Formula, Space group, System, Theory, Remark, Result, lab value
SnHfMoS6, "P3m1, trigonal", at p = 4 GPa, PBEsol+DMFT, -, highest long-lived on-site d-electron moment in the paramagnetic (PM) phase 0.307 μ_B; instantaneous d-shell moment (maximum over sites) 1.869 μ_B; quasi-particle mass in units of the bare band mass 1.305, -
Tb2O3, "P-3m1, trigonal", -1% isotropic strain within the (0001) plane, PBEsol, "doubtful: the cells may be in different spin or electronic states, so their differences needn't come from the stated change", c-axis length 5.861 angstrom; calculated density 9.075 g cm⁻³; average nearest-neighbor distance ⟨dNN⟩ 2.263 angstrom; maximum first-shell bond length around terbium 2.549 angstrom; strain perpendicular to the (0001) plane 1.657 %, "unstrained Tb2O3 (cubic, Ia-3): density 7.81 g/cm³"
Hf2V6SiGe3, "C2, monoclinic", -, r2SCAN+rVV10, doubtful: it includes the strain energy of another functional's geometry, formation energy -0.33 eV/atom, -
CIN, "R3m, rhombohedral", at p = 4 GPa, HSE06+D3, -, unit-cell parameter a 6.131 angstrom; c-axis length 5.729 angstrom; calculated density 4.085 g cm⁻³; average nearest-neighbor distance ⟨dNN⟩ 1.435 angstrom; minimum first-shell distance around I 1.994 angstrom; maximum first-shell bond length around iodine 1.994 angstrom, "CIN (hexagonal, R3m) at ambient pressure: a = 6.87, c = 6.02 Å"
C10H8N2, "P2_1/c, monoclinic", at p = 4.5 GPa, HSE06+D3, -, unit-cell parameter a 3.513 angstrom; unit cell dimension b 8.942 angstrom; c-axis length 10.67 angstrom; calculated density 1.547 g cm⁻³; average nearest-neighbor distance ⟨dNN⟩ 1.158 angstrom; minimum first-shell distance around N 1.167 angstrom, "C10H8N2 (P21/c): a = 3.975, b = 9.263, c = 11.591 Å (100 K, diffraction, on the paper's own axes)"
Pb3CdSe4, "P4/mmm, tetragonal", -, GFN1-xTB (tight binding), -, mean atomic volume 25.8 Å3/atom, -
MoZrNbN2, "R3m, rhombohedral", -, r2SCAN, -, calculated bandgap energy 0.00 eV, -
Ho2CN2O2, "P-3m1, trigonal", at p = 10 GPa, CAM-B3LYP, -, maximum local spin moment 3.928 μ_B, -
PdSnSe3, C2/m, -, rev-vdW-DF2, -, hole effective mass (harmonic mean over directions) 1.294 m₀, -
Hf2Sn3S4Se6, "P3m1, trigonal", -, HSE06+D3(BJ), -, calculated smallest direct gap 1.766 eV; hole effective mass (harmonic mean over directions) 0.292 m₀, -
C2I4O2Pt2, C2/c, "-2.25% biaxial strain in the (001) plane, other dimensions held", HSE06+D3(BJ), -, calculated smallest direct gap 2.615 eV, -
Na2TlBr3, Immm, -, mBEEF, -, CBM effective mass 0.80 m₀, -